First-principles data

HSE06@PBE predicts that corundum-type Mg4Ta2O9 (P-3c1) (-1.2% biaxial strain in the (11-20) plane) has a calculated minimum vertical band gap of 6.072 eV.
As measured, unstrained AgGaS2 (I-42d) has a band gap of 2.73 eV. MS2 predicts that tetragonal AgGaS$_2$ (+2% (001) biaxial strain) has a calculated minimum vertical band gap of 1.227 eV.
HSEsol gives Sr2HfZrO6 (P4/mmm) a calculated minimum vertical band gap of 5.316 eV.
In experiments on RbCl (Fm-3m), the band gap is 8.3 eV. HSE06 predicts that RbCl (#221) has a calculated minimum vertical band gap of 6.169 eV.
LDA predicts that CsBiF4 (R-3m) (at 6 GPa) has a calculated minimum vertical band gap of 4.517 eV.
As measured, YP (Fm-3m) has a band gap of 1.0 eV. r2SCAN predicts that YP (#216) has a calculated minimum vertical band gap of 1.915 eV.
r²SCAN+rVV10 predicts that BaMg$_2$Bi$_2$ (#164) (+3% (0001) biaxial strain) has a calculated minimum vertical band gap of 0.844 eV.
LDA predicts that Ga$_2$B$_2$N$_3$P (#25) (at 2 GPa) has a calculated minimum vertical band gap of 1.781 eV.
HSE06 predicts that CaZnTi$_2$O$_6$ (#123) has a calculated minimum vertical band gap of 2.724 eV.
HSE06 gives ordered MgTe$_{0.5}$S$_{0.5}$ (#115) a calculated minimum vertical band gap of 2.610 eV.
PW91 predicts that Pb$_4$CdSe$_3$Te$_2$ (#8) has a calculated minimum vertical band gap of 0.675 eV.
HSE06 gives Pb$_2$SbI (#156) a calculated minimum vertical band gap of 0.746 eV.
HSE06@PBE gives CdInGaSe$_4$ (#82) (-1.5% (110) biaxial strain) a calculated minimum vertical band gap of 1.899 eV.
As measured, unstrained Bi2O3 (β, tetragonal, P-421c) has a band gap of 2.58 eV. LDA predicts that Bi2O3 (Fd-3m) (+0.5% biaxial strain in the (111) plane) has a calculated minimum vertical band gap of 2.267 eV.
In the lab, unstrained SnO (P4/nmm) shows a smallest direct gap of 2.27 eV. SCAN gives SnO (#31) (+1.2% (010) biaxial strain) a calculated minimum vertical band gap of 2.433 eV.
PBE predicts that Ba2SrHfTi2O9 (Cmmm) has a calculated minimum vertical band gap of 2.223 eV.
B3LYP predicts that TiSn$_3$S$_8$ (#166) has a calculated minimum vertical band gap of 1.745 eV.
HSE06@PBE predicts that Ga5Al3N8 (P3m1) has a calculated minimum vertical band gap of 3.782 eV.
PBE predicts that tetragonal BaHf2O6Sr (P4/mmm) (constrained to the BaSrTi2O6 lattice) has a calculated minimum vertical band gap of 3.870 eV.
PBE gives cubic CaSnO$_3$ (at 1.5 GPa) a calculated minimum vertical band gap of 2.659 eV.
In experiments on SnS2 (P-3m1), the smallest direct gap is 2.88 eV (CdI2 type (C6), direct transition, optical absorption). GW (G0W0 from PBE) gives 2H-SnS2 (P-3m1) a calculated minimum vertical band gap of 2.500 eV.
r2SCAN gives TiSi$_2$O$_6$ (#21) (under +4.5% shear between [001] and [100]) a calculated minimum vertical band gap of 4.567 eV.
As measured, unstrained TiO2 (rutile, P42/mnm) has a smallest direct gap of 3.2 eV. GW (G0W0 from PBE) predicts that rutile TiO2 (P42/mnm) (+3.6% biaxial strain in the (001) plane) has a calculated minimum vertical band gap of 3.283 eV.
PBEsol predicts that Ga$_3$As$_2$Sb (#119) (remark: doubtful: the gap is so narrow that the bands may be crossed or inverted) has a calculated minimum vertical band gap of 0.022 eV.